{"formula": "Ag2AlGaO4", "sg": "R-3m", "case": "2 + 2 superlattice", "xc": "r²SCAN", "volume [Å³ per atom]": 11}
{"formula": "Sb2As5P5", "sg": "Pc", "case": "m/n superlattice, m = 2, n = 2", "xc": "GGA-PBEsol", "volume [Å³ per atom]": 21}
{"formula": "AgYSi", "sg": "P63/mmc", "xc": "r²SCAN", "volume [Å³ per atom]": 21}
{"formula": "AgIn3SbAsSe2", "sg": "Pm", "case": "2 + 2 superlattice", "xc": "PET-OMAD-S (machine-learned potential)", "volume [Å³ per atom]": 29}
{"formula": "wurtzite cadmium telluride", "experiment": "CdTe (F-43m): volume = 34.01 Å³/atom (diffraction)", "xc": "SCAN", "volume [Å³ per atom]": 34}
{"formula": "ordered Si0.5Sn0.25Ge0.25", "sg": "P-4m2", "case": "m/n superlattice, m = 1, n = 1", "xc": "GGA-PBEsol", "volume [Å³ per atom]": 24}
{"formula": "AlPdNi", "sg": "P4/mbm", "case": "m/n superlattice, m = 1, n = 1", "xc": "HSE12s", "volume [Å³ per atom]": 13}
{"formula": "Au2WTaZr4", "sg": "Pmma", "case": "m/n superlattice, m = 2, n = 2", "xc": "SevenNet-l3i5 (machine-learned potential)", "volume [Å³ per atom]": 20}
{"formula": "MoSi2-type AlAu2", "sg": "I4/mmm", "xc": "TM", "volume [Å³ per atom]": 16}
{"formula": "AlB2-type tungsten diboride", "sg": "P6/mmm", "experiment": "volume = 8.03 Å³/atom (diffraction)", "xc": "PET-MAD-S 1.6 (machine-learned potential)", "volume [Å³ per atom]": 9}
{"formula": "europium hydride chloride", "sg": "P4/nmm", "xc": "GGA-PBEsol", "volume [Å³ per atom]": 17}
{"formula": "LaGaTeSe", "sg": "Pm", "case": "2 + 2 superlattice", "xc": "TPSS", "volume [Å³ per atom]": 27}